PbF2 in Fm-3m, #225 by MS2 => volume per atom 17.2 A^3/atom [observed: volume = 17.38 Å³/atom (diffraction)]
Ag3Ni2In in P-6m2, #187 by r2SCAN meta-GGA => volume per atom 15.8 A^3/atom
VNbO4 in I-4m2 by MACE-MPA-0 (machine-learned potential) => volume per atom 12.9 A^3/atom
ThPt2Si2 in I4/mmm, #139, -1.2% biaxial strain in the (100) plane by r2SCAN meta-GGA => volume per atom 17.7 A^3/atom
Re3SnC in Pm-3m, #221 by r2SCAN meta-GGA => volume per atom 14.2 A^3/atom
Cu2MgHfO4 in P-3m1, #164 by MACE-MPA-0 (machine-learned potential) => volume per atom 13.2 A^3/atom
MgSiSb2 in Pna21, #33 by DFT (PBE) => volume per atom 31.4 A^3/atom
NaBaTiBiO6 in F-43m, #216, +1% uniaxial strain along [001] by DFT (PBE) => volume per atom 13.8 A^3/atom
ZrVWC2 in R3m, #160, +2.4% biaxial strain in the (0001) plane by DFT (PBEsol) => volume per atom 12.4 A^3/atom
Hf2ZrTiO8 in P2/m, #10, +1.5% uniaxial strain along [001] by DFT (PBEsol) => volume per atom 12.0 A^3/atom
MgZnO2 in Pmmn, #59 by DFT (PBEsol) => volume per atom 9.5 A^3/atom
WSSe in P-6m2, #187, +1.6% biaxial strain in the (0001) plane by PBE+D3(BJ) => volume per atom 19.0 A^3/atom
CsGeI2Br in Pmm2, #25 by DFT (PBE) => volume per atom 40.7 A^3/atom
SrAl2TiO6 in P4/mmm, #123 by MACE-MPA-0 (machine-learned potential) => volume per atom 10.1 A^3/atom
CaSrZr2O6 in P4/mmm, #123 by DFT (PBEsol) => volume per atom 14.0 A^3/atom
18H-SiC by PET-OMat-S (machine-learned potential) => volume per atom 10.5 A^3/atom [observed: SiC (24-layer polytype, R3m): volume = 10.37 Å³/atom (diffraction)]